Computed values

InGeSe (R-3m, No. 166)
functional: HSE06+D3
average volume per atom: 26.0 Å3/atom

LuMo5ReSe2S6 (P1, No. 1)
functional: r²SCAN
average volume per atom: 19.1 Å3/atom

copper mercury aluminum telluride CuHg2AlTe4 (I-4, No. 82)
functional: HSE
average volume per atom: 31.1 Å3/atom

RaNbO3 (P63/mmc)
functional: r²SCAN
average volume per atom: 14.7 Å3/atom

SiC (P63)
functional: HSE
average volume per atom: 10.4 Å3/atom
experiment: SiC (R3m): volume = 10.36 Å³/atom (diffraction)

intermetallic Tm2Au2In (P4_2/mnm, No. 136)
functional: GGA-PBEsol
average volume per atom: 21.8 Å3/atom

Ti2O3 (P21/c)
functional: r2SCAN+U
average volume per atom: 10.8 Å3/atom
experiment: Ti2O3 (R-3c): volume = 10.53 Å³/atom (diffraction)

AlAsTe (Pnma)
functional: r2SCAN+rVV10
average volume per atom: 28.1 Å3/atom